Calculated properties

Calculations on TaV3C4 (Cmmm) with PET-OMAD-S (machine-learned potential) yield an E_form of -0.54 eV per atom. Calculations on Ga3Al2As3Sb2 (I-4m2) (+0.75% uniaxial strain along [110]) with DFT-PBE yield an E(ε) − E(0) of 0.280 meV atom⁻¹ and a uniaxial normal stress (compression negative) of 0.492 GPa. With DFT-PBEsol, we obtain for YGaN2 (P3m1) (biaxial ε∥ = -2.4%, (0001) plane) a perpendicular strain ε⊥ along the (0001) normal of 2.634 %. With GW (G0W0@PBE), we obtain for Mg3SeTe2 (P3m1) (biaxial ε∥ = +1%, (0001) plane) a computed smallest valence-to-conduction band gap at the same k-point of 3.106 eV. Calculations on B2NP (R3m) with PET-OMat-S (machine-learned potential) yield an E_form of -0.31 eV per atom. Calculations on 3R-copper indium oxide (biaxial ε∥ = -2%, (0001) plane) with DFT-PBE yield an E(ε) − E(0) of 7.689 meV atom⁻¹. With PET-OMAD-S (machine-learned potential), we obtain for NaLiSc2Se4 (P4/mmm) a G_VRH of 37.73 GPa, an E_Hill of 93.90 GPa, an elastic constant C11 of 122.1 GPa, an elastic constant C12 of 21.47 GPa, an elastic constant C13 of 22.71 GPa and an elastic constant C33 of 182.3 GPa. With PET-OMat-S (machine-learned potential), we obtain for CoNiAl (P3m1) a G_VRH of 71.17 GPa, an E_Hill of 184.4 GPa, an elastic constant C11 of 255.2 GPa, an elastic constant C12 of 108.4 GPa, an elastic constant C13 of 76.13 GPa and an elastic constant C33 of 322.5 GPa. With HSE06@PBE, we obtain for Mg2GeO2Se2 (Cm) a computed smallest valence-to-conduction band gap at the same k-point of 1.675 eV. Calculations on 1T-SnSSe (biaxial ε∥ = +2.4%, (0001) plane) with PBE+D3(BJ) (remark: doubtful) yield a mean high-frequency relative permittivity of 11.38. With DFT-PBE, we obtain for indium gallium zinc oxide (R3m) a computed smallest valence-to-conduction band gap at the same k-point of 1.279 eV. When ZnInGaO4 (R-3m) is measured, the band gap is 3.27 eV (powder, optical gap). With DFT-PBEsol, we obtain for TiSn3S8 (R-3m) (biaxial ε∥ = +1.5%, (0001) plane) a perpendicular strain ε⊥ along the (0001) normal of -0.740 %. With PET-OMat-S (machine-learned potential), we obtain for Fe2CoPd (P4/mmm) a V/N of 12.7 Å3/atom. Calculations on BaSrHf2O6 (P4/mmm) with DFT-PBEsol yield an electron effective mass of 0.46 m_0. With SevenNet-l3i5 (machine-learned potential), we obtain for HfWN2 (P-6) a G_VRH of 65.38 GPa, an E_Hill of 181.3 GPa, an elastic constant C11 of 320.2 GPa, an elastic constant C12 of 243.8 GPa, an elastic constant C13 of 206.2 GPa and an elastic constant C33 of 469.4 GPa. Calculations on Cd3In2Ge3C2 (P-6m2) (P = 3 GPa) with DFT (r2SCAN) yield a V/N of 20.0 Å3/atom.